Simulation summary

LiGe2P2 (space group R-3m) by r2SCAN+rVV10 => energy of formation -0.2 eV/atom
SnHPO3 (space group R3) by r2SCAN+rVV10 => volume 16 Å³/atom; vs observed: SnHPO3 (Cc): volume 14.62 Å³/atom (295 K, diffraction)
Ca2H2Br (space group P-3m1) by r2SCAN+rVV10 => volume 18 Å³/atom
LaVCrB6 (space group Imm2) by r2SCAN => volume 10 Å³/atom